{"compound": "LiOsAl2", "space_group": "#123", "method": "GGA-PBEsol", "calculated band gap [eV]": 0.00}
{"compound": "KBr2Cl", "space_group": "#10", "method": "HSE", "calculated band gap [eV]": 2.75}
{"compound": "3R-ZrCl2", "space_group": "R3m", "method": "r2SCAN+D4", "calculated band gap [eV]": 1.04}
{"compound": "LiZn4GaO6", "space_group": "#21", "method": "HSE", "calculated band gap [eV]": 3.12}
{"compound": "K3BeF5", "space_group": "I4/mcm", "method": "HSE", "calculated band gap [eV]": 8.78}
{"compound": "RaInPbH", "space_group": "#31", "method": "HSE", "calculated band gap [eV]": 0.31}
{"compound": "filled β-cristobalite-type CsTaN2", "method": "HSE", "calculated band gap [eV]": 3.14, "measured": "band gap = 2.2 eV (powder, diffuse reflectance)"}
{"compound": "CuMnInSe2", "space_group": "Cm", "method": "r²SCAN", "calculated band gap [eV]": 1.19}
{"compound": "bismuth sulfide bromide", "space_group": "#156", "method": "HSE", "calculated band gap [eV]": 2.29, "measured": "BiSBr (SbSI type, Pnma): band gap = 1.88 eV"}
{"compound": "lithium metaantimonate", "space_group": "#161", "method": "HSE", "calculated band gap [eV]": 3.78}
{"compound": "LaTiO3F", "space_group": "Pnma", "method": "HSE", "calculated band gap [eV]": 5.43}
{"compound": "KC2O3F3", "space_group": "#1", "method": "HSE", "calculated band gap [eV]": 7.55}